Simulation summary

Q: What does DFT (r2SCAN) give for zircon-type lutetium orthovanadate (+1.5% biaxial strain in the (001) plane)?
A: The volume is 13.1 A^3/atom.
In experiments on unstrained LuVO4 (I41/amd), the volume is 12.80 Å³/atom (298 K, diffraction).

Task: estimate the DFT (PBEsol) result for InCrFBrCl (space group Pmm2, orthorhombic) (no spin).
Answer: volume 19.3 A^3/atom

Task: estimate the MACE-MPA-0 (machine-learned potential) result for WIr3Co2 (space group C2/m) (-2.25% uniaxial strain along [001]).
Answer: volume 13.6 A^3/atom

Q: What does rev-vdW-DF2 give for In2B4PSb5 (space group P3m1) (-0.75% biaxial strain in the (0001) plane)?
A: The volume is 21.5 A^3/atom.

Task: estimate the PET-MAD-S 1.6 (machine-learned potential) result for SrMg2Ir4Si4 (space group I-42m, tetragonal) (-1% uniaxial strain along [100]).
Answer: volume 17.8 A^3/atom

Q: What does DFT (r2SCAN) give for La2Nb2SiO9 (space group C2/m, monoclinic)?
A: The volume is 13.0 A^3/atom.

Task: estimate the hybrid DFT (HSE06) result for Ba2PtAl (space group R3m, rhombohedral).
Answer: volume 38.9 A^3/atom

Q: What does PET-OMat-S (machine-learned potential) give for CuMoSe4 (space group P-1, triclinic)?
A: The volume is 21.2 A^3/atom.

Q: What does DFT (r2SCAN) give for Al7P4Sb3 (space group R3m, rhombohedral)?
A: The volume is 24.1 A^3/atom.

Q: What does PET-MAD-S 1.6 (machine-learned potential) give for MgGeP2 (space group I-42d) (at 3 GPa)?
A: The volume is 21.3 A^3/atom.

Task: estimate the DFT (PBEsol) result for ordered ZrNbAl0.5Ga0.5 (space group I4mm, tetragonal).
Answer: volume 18.7 A^3/atom

Task: estimate the hybrid DFT (HSE06) result for Ti2Ag2ZnF14 (space group C2/m).
Answer: volume 13.4 A^3/atom

Task: estimate the DFT (r2SCAN) result for Cd4AsSe2I (space group C2, monoclinic).
Answer: volume 31.2 A^3/atom

Task: estimate the GAM result for MoNi3 (space group Pmmm, orthorhombic).
Answer: volume 12.0 A^3/atom
Experimentally, MoNi3 (Pmmn) has a volume of 11.90 Å³/atom (diffraction).

Q: What does DFT (PBEsol) give for Si5C3 (space group P-4m2, tetragonal) (at 3 GPa)?
A: The volume is 11.6 A^3/atom.

Task: estimate the DFT (r2SCAN) result for K2SiAsP (space group Ima2, orthorhombic) (-1.6% uniaxial strain along [001]).
Answer: volume 28.2 A^3/atom

Task: estimate the HISS result for Ca2PtNi3 (space group R-3m, rhombohedral).
Answer: volume 16.0 A^3/atom

Task: estimate the SevenNet-0 (machine-learned potential) result for MgRuCo2C (space group P4/mmm, tetragonal).
Answer: volume 11.6 A^3/atom

Task: estimate the WC result for Co2PtNi3 (space group P3m1, trigonal) (-3.6% biaxial strain in the (0001) plane).
Answer: volume 11.0 A^3/atom

Q: What does r2SCAN+rVV10 give for Hf8Pt (space group I4/mmm)?
A: The volume is 20.7 A^3/atom.

Task: estimate the Stillinger-Weber (force field) result for ordered ZnSe0.2Te0.8 (space group I-4m2, tetragonal).
Answer: volume 27.2 A^3/atom

Task: estimate the DFT (r2SCAN) result for orthorhombic iron disilicide (at 4 GPa).
Answer: volume 12.0 A^3/atom
Experiment gives FeSi2 (Cmce) at ambient pressure a volume of 12.54 Å³/atom (diffraction).

Q: What does DFT (r2SCAN) give for n = 3 Ruddlesden–Popper Sr4Ti3O10?
A: The volume is 12.7 A^3/atom.

Task: estimate the DFT (r2SCAN) result for Cu2HgSiSeTe3 (space group P1, triclinic).
Answer: volume 26.7 A^3/atom

Task: estimate the hybrid DFT (HSE06) result for ilmenite NiTiO3 (space group R-3) (+1% uniaxial strain along [0001]).
Answer: volume 10.1 A^3/atom
In the lab, unstrained NiTiO3 (R-3) shows a volume of 10.08 Å³/atom (diffraction).

Task: estimate the hybrid DFT (HSE06) result for SrZrN2 (space group I-42d, tetragonal) (at 4.5 GPa).
Answer: volume 16.8 A^3/atom

Task: estimate the DFT (PBEsol) result for Zn2LaAuTe4 (space group P2/m, monoclinic) (at 3 GPa) (remark: doubtful: the cell's symmetry or starting geometry may have kept it from a lower structure).
Answer: volume 24.8 A^3/atom

Q: What does DFT (r2SCAN) give for K2FeO2F4 (space group C2/m, monoclinic) (remark: doubtful: two programs disagree under PBEsol)?
A: The volume is 13.7 A^3/atom.

Q: What does DFT (PBEsol) give for YbTaO4 (ytterbium tantalate) (space group I41/amd, tetragonal)?
A: The volume is 13.9 A^3/atom.
Measurements on YbTaO4 (P2/c) find a volume of 11.96 Å³/atom (diffraction).

Task: estimate the r2SCAN+rVV10 result for RuTeCl (space group P-1, triclinic) (P-1 order with 62% unlike pairs).
Answer: volume 23.2 A^3/atom

Task: estimate the DFT (PBEsol) result for wurtzite manganese telluride (space group P63mc, hexagonal) (+1% biaxial strain in the (10-10) plane) (remark: not the ground state).
Answer: volume 30.9 A^3/atom
Experimentally, unstrained MnTe (P63/mmc) has a volume of 26.62 Å³/atom (diffraction).

Q: What does SCAN+rVV10 give for ScPTe (space group P4/nmm)?
A: The volume is 22.6 A^3/atom.